First-principles data

We ran GLLB-SC on magnesium gallium aluminum oxide (MgGaAlO₄) in Imma and found that its calculated Eg^dir is 6.626 eV. We ran SevenNet-l3i5+D3(BJ) (machine-learned potential) on strontium titanium hafnium oxide (Sr₂TiHfO₆) in I4/m and found that its formation energy is -3.35 eV/atom. When sodium tungsten oxide (Na₂WO₄) in Fd-3m (+0.8% biaxial strain in the (001) plane) is calculated with DFT-LDA, the directionally averaged hole effective mass (harmonic mean) is 4.269 m_0. We ran DFT-LDA on lead mercury zinc sulfide (PbHgZn₃S₅) in R3m and found that its electron effective mass is 0.61 m_0. We ran MACE-MPA-0 (machine-learned potential) on α-Ti in P6₃/mmc (remark: without LO-TO splitting) and found that its highest-frequency Γ mode without LO–TO splitting is 115 cm-1. We ran PET-MAD-S 1.6 (machine-learned potential) on In₄NPAs₂ in R3m and found that its formation energy is -0.15 eV/atom. When Ga4SbN3 in P-43m is calculated with vdW-DF-cx, the calculated Eg is 0.00 eV. When Cu3Au-type Ir₃Ta (+2.25% biaxial strain in the (001) plane, other dimensions held) is calculated with SCAN, the density of electronic states g(E) within roughly 0.2 eV on either side of the Fermi level is 0.319 states/eV per atom, the ⟨vF⟩ is 6.527 10⁵ m/s, the E_strained − E_unstrained is 37.13 meV/atom and the direction-averaged in-plane stress σip (positive for tension) is 17.58 GPa. We ran DFT (PBE) on cesium lead cadmium bromide (Cs₂PbCdBr₆) in Pmm2 and found that its electron effective mass is 0.35 m_0. When Sb2Se3 in Pnma is calculated with PET-OMat-S+D3(BJ) (machine-learned potential), the mean atomic volume is 26.4 Å3/atom. Measurements on Sb2Se3 (Pnma) find a volume of 26.92 Å³/atom (diffraction). We ran CHGNet 0.3.0 (machine-learned potential) on silver chromium selenide (AgCrSe₂) in R3m and found that its lowest optical-branch frequency at the BZ center (negative for an imaginary mode) is -27.27 cm-1. We ran GFN1-xTB (tight binding) on cobalt nickel silicide (Co₃NiSi₈) in I4/mmm (-0.75% uniaxial strain along [110]) and found that its E_strained − E_unstrained is 0.235 meV/atom and its applied uniaxial stress (σ > 0 for tension) is -0.684 GPa. When In₂NP in P-3m1 is calculated with vdW-DF-cx, the mean atomic volume is 16.7 Å3/atom. When a 2D form of CrCoS₂I₂ is calculated with HSE06 hybrid DFT, the largest local magnetic moment (spin contribution) is 3.046 μ_B. We ran DFT-LDA on TiIrO4 in Cmmm (-2% uniaxial strain along [001]) and found that its density of electronic states g(E) within roughly 0.2 eV on either side of the Fermi level is 0.367 states/eV per atom. When MoTeO₆ in Pmn2₁ (+2% biaxial strain in the (010) plane) is calculated with rev-vdW-DF2 (remark: doubtful), the density of electronic states g(E) within roughly 0.4 eV on either side of the Fermi level is 0.181 states/eV per atom. When tin zinc hafnium oxide (SnZn₃Hf₄O₁₂) in Im-3 is calculated with DFT (PBEsol), the crystal density is 8.616 g/cc, the average distance from each atom to its closest neighbor is 2.079 angstrom, the lattice parameter a is 7.778 angstrom and the average Hf-site bond length (6 nearest neighbors) is 2.074 angstrom. We ran rSCAN on TaZn3 in Pm-3m and found that its density of electronic states g(E) within roughly 0.2 eV on either side of the Fermi level is 0.303 states/eV per atom and its ⟨vF⟩ is 6.109 10⁵ m/s. We ran PET-OMAD-S (machine-learned potential) on NbTaP₂O₁₀ in Pm and found that its lowest optical-branch frequency at the BZ center (negative for an imaginary mode) is -466.3 cm-1. We ran SevenNet-l3i5 (machine-learned potential) on Y₂PtZn intermetallic in P4/mmm and found that its lowest optical-branch frequency at the BZ center (negative for an imaginary mode) is 67.89 cm-1. We ran PET-OMAD-S+D3(BJ) (machine-learned potential) on α-Li₃N (+0.5% biaxial strain in the (0001) plane) and found that its lowest optical-branch frequency at the BZ center (negative for an imaginary mode) is -81.94 cm-1. When SnZnO2 in Pm (at 8 GPa) is calculated with r2SCAN+D3(BJ), the longest Zn–neighbour distance in the first coordination sphere is 2.081 angstrom and the volume strain εV is -10.10 %. We ran PBE+D3(BJ) on titanium rhenium sulfide (Ti₃ReS₈) in P-6m2 (on the lattice of Mo3ReS8) and found that its net spin moment is 0.01 μB per atom. We ran DFT (PBEsol) on platinum palladium silicide (PtPdSi₂) in Pmn2₁ and found that its longest Pt–neighbour distance in the first coordination sphere is 2.890 angstrom.